Computed values

PtMg in #198 | r2SCAN (remark: doubtful: it includes the strain energy of another functional's geometry) | E_form -0.8 eV atom⁻¹ [expt.: formation enthalpy = -157 kJ/mol (give or take 0.022, at 298 K, by solution calorimetry)]
TiGeSi in #43 | SCAN (remark: doubtful: it includes the strain energy of another functional's geometry) | E_form -0.5 eV atom⁻¹
Ta3HfC4 in #221 | PET-MAD-S 1.6 (machine-learned potential) | E_form -0.8 eV atom⁻¹
ZrVC in #160 | PBE | E_form -0.5 eV atom⁻¹
AgCuSn2 in #164 | MACE-MPA-0 (machine-learned potential) | E_form 0.0 eV atom⁻¹
Hf2MoC2N in #107 | LDA (remark: doubtful: it includes the strain energy of another functional's geometry) | E_form -1.1 eV atom⁻¹
TiRhCoAl in #99 | PBEsol | E_form -0.7 eV atom⁻¹
YScAl2N4 in P4mm | LDA | E_form -1.7 eV atom⁻¹
ScGaN2 in #160 | PBE (remark: doubtful: it includes the strain energy of another functional's geometry) | E_form -1.0 eV atom⁻¹
InGaNAs in #160 | PET-OMat-S (machine-learned potential) | E_form 0.2 eV atom⁻¹
rock-salt hafnium nitride in #225 | WC | E_form -2.1 eV atom⁻¹ [expt.: formation enthalpy = -369.3 kJ/mol (298 K)]
TiMoN2 in #187 | PBEsol | E_form -1.2 eV atom⁻¹
BaAlSi in #187 | optB88-vdW | E_form -0.5 eV atom⁻¹
AuCuSn2 in #164 | r2SCAN (remark: doubtful: it includes the strain energy of another functional's geometry) | E_form -0.1 eV atom⁻¹
K4ICl3 in #221 | PBEsol | E_form -1.8 eV atom⁻¹
CaAuSb in F-43m | PET-OMAD-S (machine-learned potential) | E_form -0.8 eV atom⁻¹
YScIn2N4 in #119 | LDA (remark: doubtful: it includes the strain energy of another functional's geometry) | E_form -1.1 eV atom⁻¹
HfAlCN in P3m1 | r2SCAN | E_form -0.5 eV atom⁻¹
Sc2InYN4 in #166 | PBEsol | E_form -1.4 eV atom⁻¹
AlInSe2 in I4/mcm | LDA | E_form -0.2 eV atom⁻¹
TaWC in #156 | PET-OMAD-S (machine-learned potential) | E_form -0.4 eV atom⁻¹
MgZn2Te3 in #119 | PBEsol | E_form -0.5 eV atom⁻¹
ε-hafnium dihydride | r2SCAN | E_form -0.5 eV atom⁻¹ [expt.: formation enthalpy = -132 kJ/mol, or -0.456 eV/atom]
NaNCO in #160 | WC (remark: doubtful: it includes the strain energy of another functional's geometry) | E_form -0.9 eV atom⁻¹ [expt.: formation enthalpy = -405 kJ/mol (298.15 K, critically evaluated thermochemical data)]
ZrTaC2 in #129 | PET-OMAD-S (machine-learned potential) | E_form -0.8 eV atom⁻¹
hexagonal cadmium selenide | vdW-DF-C09 | E_form -0.5 eV atom⁻¹ [expt.: formation enthalpy = -0.748 eV per atom (at 298 K, from vapour pressures and emf measurements)]
NbWCN in #156 | PBEsol | E_form -0.5 eV atom⁻¹
chalcopyrite copper indium telluride | PET-OMAD-S (machine-learned potential) | E_form -0.2 eV atom⁻¹ [expt.: formation enthalpy = -107.1 kJ/mol]
RuRhAl2 in #123, 2/2 SL | PET-OMAD-S (machine-learned potential) | E_form -0.9 eV atom⁻¹
TiVC2 in #123 | PET-OMat-S (machine-learned potential) | E_form -0.7 eV atom⁻¹
WNbCSi in #25 | r2SCAN | E_form -0.1 eV atom⁻¹
rock-salt hafnium carbide in #225 | r2SCAN | E_form -1.1 eV atom⁻¹ [expt.: formation enthalpy = -230.1 kJ/mol, or -1.192 eV/atom (298 K)]